Computed values

- ZrNb2MoGe4 (R-3m): PET-OMAD-S (machine-learned potential) min. optical phonon freq. at Γ (imag. as negative) 83.03 cm^-1
- L12 Fe3Ge: hybrid DFT (HSE06) total magnetic moment per atom 2.05 μB/atom; vs experiment: saturation moment per atom 1.65 μB (cubic L1_2 (ε1), 0 K)
- Cu2ZnTiS2Se2 (C2): DD-r2SCANH calculated electronic band gap 1.28 eV
- CGaV2 (No. 166): hybrid DFT (HSE06) volume per atom 11.7 Å3/atom
- ClRhTe (No. 12): DFT (LDA) calculated minimum vertical band gap 0.637 eV; vs experiment: band gap 0.7 eV (295 K, transmission EELS excitation onset)
- C6H8B2O4 (P-1): rVV10 electron effective mass 1.61 m_0
- Ti4Mo3 (Cm), +1% biaxial strain in the (010) plane: hybrid DFT (HSE06) volume per atom 16.3 Å3/atom
- Ge2La2Te7 (No. 12): PET-OMat-S (machine-learned potential) volume per atom 41.2 Å3/atom
- AuOSY (No. 67): hybrid DFT (HSE06) calculated electronic band gap 1.05 eV
- α-SeSn (No. 62), applied [010]–[001] shear of +1.12%: r2SCANh calculated electronic band gap 1.26 eV; vs experiment: unstrained SeSn (orthorhombic, Pnma): band gap 0.9 eV
- Fe6PtNi2 (P-3m1): MN15-L electronic density of states near the Fermi level (within about 0.2 eV) 0.880 states/eV per atom, electron spin polarization in an energy window around E_F -71.03 %, largest on-site spin moment 3.038 Bohr magnetons
- Co2Si2V (No. 139): DFT (LDA) volume per atom 11.8 Å3/atom
- F12MnSnTl4 (No. 166): DFT (PBEsol) volume per atom 17.2 Å3/atom
- AlNb2O8V (No. 8), AFM, alternating (110) planes: hybrid DFT (HSE06) total magnetic moment per atom 0.00 μB/atom
- CrBr2 (C2/m): rVV10 volume per atom 26.8 Å3/atom
- Cl2H5N (No. 44), applied [010]–[001] shear of +5.4%: rev-vdW-DF2 strain energy per atom 0.339 meV atom⁻¹, shear stress 0.142 GPa